rock-salt cadmium selenide, +3.6% shear strain between [110] and [001]
functional: rSCAN
calculated bandgap: 0.0 eV
measured: unstrained CdSe (α, P63mc): band gap = 1.74 eV (298 K)

dimanganese nitride (Mn2N) (P-31m), spins parallel
functional: mBEEF
calculated bandgap: 0.0 eV

CrIr7 (Fm-3m), +3% biaxial strain in the (111) plane, other dimensions held
functional: hybrid DFT (HSE06)
calculated bandgap: 0.0 eV

C4H4Cl2 (P-1), at 6 GPa
functional: r2SCAN+D3(BJ)
calculated bandgap: 2.0 eV

NbCo4Pt (F-43m), +3% biaxial strain in the (001) plane
functional: PBEsol+DMFT
calculated bandgap: 0.0 eV

manganese aluminum (MnAl) (Pm-3m), spins parallel
functional: DFT (r2SCAN)
calculated bandgap: 0.0 eV

ordered Ti2Sn0.5Si0.5C (P-6m2), -0.5% uniaxial strain along [11-20]
functional: hybrid DFT (HSE06)
calculated bandgap: 0.0 eV

F6PtTl2 (P-3m1), +1.5% uniaxial strain along [1-100]
functional: BLYP
calculated bandgap: 2.3 eV

elpasolite Cl6Cs2NaYb
functional: DFT (r2SCAN)
remark: doubtful: two programs disagree under PBEsol; 4f levels left out
calculated bandgap: 6.0 eV
measured: Cl6Cs2NaYb (Fm-3m): optical gap = 4.12 eV (nanostructure, UV-vis absorption)

C4Cl3CoO4Pb (R3)
functional: r2SCAN+rVV10
calculated bandgap: 2.1 eV

B11 AuTi (P4/nmm), -2% biaxial strain in the (001) plane
functional: hybrid DFT (HSE06)
calculated bandgap: 0.0 eV

IrNi6Pt (P4/mmm)
functional: PBEsol+SOC
calculated bandgap: 0.0 eV